Simulation summary

Calculations on germanium(IV) fluoride in C2/c with HSE06+D3 (remark: doubtful: two programs disagree under rVV10) yield a volume per atom of 15.7 Å³/atom. Experimentally, GeF4 (I-43m) has a volume of 16.50 Å³/atom (diffraction).
Calculations on SrAg2SnS3Se in P1 (+1.5% strain applied along the [010] axis) with r²SCAN yield a volume per atom of 25.0 Å³/atom.
With GGA-PBEsol, we obtain for Cu2CdGeS2Te2 in Ama2 a volume per atom of 23.5 Å³/atom.
With SevenNet-0+D3(BJ) (machine-learned potential), we obtain for RbCdCO3H in P-6m2 a volume per atom of 14.9 Å³/atom.
With vdW-DF-C09, we obtain for cubic perovskite BaNbO3 a volume per atom of 13.6 Å³/atom. When BaNbO3 (Pm-3m) is measured, the volume is 13.18 Å³/atom (diffraction).
Calculations on Ba2Ni4Sn3Bi in P-4m2 with r²SCAN yield a volume per atom of 22.6 Å³/atom.
With BEEF-vdW, we obtain for C10H16N2Se2 in P-1 (at 1 GPa) a volume per atom of 10.4 Å³/atom.
Calculations on 4Hc-tantalum diselenide in P63mc (-0.5% (0001) biaxial strain) with rev-vdW-DF2 yield a volume per atom of 21.8 Å³/atom. Experiment gives unstrained TaSe2 (P63mc) a volume of 21.75 Å³/atom (diffraction).
Calculations on WN in P63/mmc with GGA-PBEsol yield a volume per atom of 10.0 Å³/atom. In the lab, WN (P-6m2) shows a volume of 10.23 Å³/atom (diffraction).
Calculations on TiBiO3 in Pm-3m with PET-OMat-S (machine-learned potential) yield a volume per atom of 12.5 Å³/atom.
With PBEsol+U, we obtain for LaMnSbO6 in P312 a volume per atom of 13.2 Å³/atom.
With GGA-PBEsol, we obtain for CoAgAu5 in R3m (ferromagnetic (0001) planes stacked antiferromagnetically) a volume per atom of 16.2 Å³/atom.
Calculations on LaAuInGa2 in Imm2 with r²SCAN yield a volume per atom of 22.2 Å³/atom.
Calculations on TaFeB in Cmcm (at 8 GPa) with r²SCAN yield a volume per atom of 11.1 Å³/atom.
Calculations on NaEuAg2Cu2Ge4 in C222 with SevenNet-0 (machine-learned potential) yield a volume per atom of 19.6 Å³/atom.
With r²SCAN, we obtain for Pt3Ni in P4/mmm (+0.8% uniaxial strain along [001]) a volume per atom of 14.3 Å³/atom.
With SevenNet-l3i5 (machine-learned potential), we obtain for ferrous sulfide in P-6m2 (at 12 GPa) (remark: not the ground state) a volume per atom of 11.6 Å³/atom. Experimentally, FeS (P-62c) at ambient pressure has a volume of 15.11 Å³/atom (diffraction).
Calculations on NbPd in P4/nmm with GGA-PBEsol yield a volume per atom of 16.2 Å³/atom.
Calculations on Se in P42/mnm (at 4 GPa) with rev-vdW-DF2 yield a volume per atom of 22.2 Å³/atom. When Se (P21/c) at ambient pressure is measured, the volume is 29.81 Å³/atom (299 K, diffraction).
With r²SCAN, we obtain for NaAu2As in Cmcm a volume per atom of 22.1 Å³/atom.
Calculations on CS14 in R-3m (+1.5% biaxial strain in the (0001) plane) with HSE06+D3 yield a volume per atom of 28.5 Å³/atom. As measured, unstrained CS14 (R-3m) has a volume of 25.30 Å³/atom (diffraction).
With HSE, we obtain for ZrS in F-43m a volume per atom of 23.3 Å³/atom. In experiments on ZrS (P4/nmm), the volume is 19.88 Å³/atom (diffraction).
Calculations on CaTiPb2O6 in F-43m with r²SCAN yield a volume per atom of 13.3 Å³/atom.
Calculations on Hf3GeO in Cmcm with GGA-PBEsol yield a volume per atom of 15.9 Å³/atom.
With r²SCAN, we obtain for MoFe3 in P63/mmc (remark: doubtful: it relaxed to a cell whose proportions differ from the given one's by over 8%) a volume per atom of 12.5 Å³/atom.
With rVV10, we obtain for xenon in Fm-3m a volume per atom of 54.4 Å³/atom.
Calculations on C11b NbSi2 in I4/mmm with PET-OMat-S (machine-learned potential) yield a volume per atom of 14.9 Å³/atom. In experiments on NbSi2 (P6222), the volume is 14.60 Å³/atom (diffraction).
Calculations on Hg2MgSTe2 in I-4m2 (+1% (110) biaxial strain) with GAM yield a volume per atom of 34.5 Å³/atom.
With r²SCAN, we obtain for Sc3PdNi2 in P4/mmm a volume per atom of 16.3 Å³/atom.
Calculations on SiC2N4 in Pn-3m (+2.4% (111) biaxial strain) with r2SCAN+rVV10 yield a volume per atom of 19.4 Å³/atom.
With optB88-vdW, we obtain for La4In3 in R-3 a volume per atom of 32.2 Å³/atom.
With PET-OMat-S (machine-learned potential), we obtain for NdMg2La in Fm-3m (remark: not the ground state) a volume per atom of 30.3 Å³/atom.